face-centered cubic Pt was studied in DFT (PBE), where its density of states within about 0.2 eV of the Fermi level equals 1.896 states/eV per atom, its mean Fermi velocity equals 4.063 10⁵ m/s, its shear modulus (Hill average) equals 54.36 GPa, its Young's modulus (Hill average) equals 152.1 GPa, its elastic constant C11 equals 306.6 GPa and its elastic constant C12 equals 221.0 GPa. Experimentally, it has a shear modulus of 64.1 GPa, a Young's modulus of 168 GPa (fcc), a C11 of 348.7 GPa (single crystal, 300 K, inelastic X-ray scattering) and a C12 of 251 GPa (fcc).
Within DFT (r2SCAN), HfTiGe<sub>2</sub>O<sub>8</sub> [Immm] is found to have a theoretical smallest direct gap of 2.015 eV.
ScAlO3 [Cm] was studied in DFT (PBE) (remark: doubtful), where its hole mass (harmonic mean over directions) equals 1.838 m_e.
Within DFT (PBEsol), LiLaSn<sub>2</sub>O<sub>6</sub> [P4/mmm] is found to have a mean electron effective mass of 0.23 m_e.
HfTa<sub>3</sub>Si<sub>4</sub> [Pm] was studied in DFT (PBE), where its mean distance from the Ta site to its 7 nearest neighbours equals 2.672 Å.
Within DFT (PBEsol), Hf<sub>2</sub>Zr<sub>2</sub>SnS<sub>10</sub> [P-3m1] (ε<sub>biax</sub> = +0.75% in the (0001) plane) is found to have a mean electron effective mass of 0.54 m_e.
Within DFT (r2SCAN), rutile TaO<sub>2</sub> (remark: doubtful: it includes the strain energy of another functional's geometry) is found to have a formation energy of -2.83 eV/atom.
Within rev-vdW-DF2, HgB2CGe [Pmn21] is found to have a density of states within about 0.2 eV of the Fermi level of 0.232 states/eV per atom.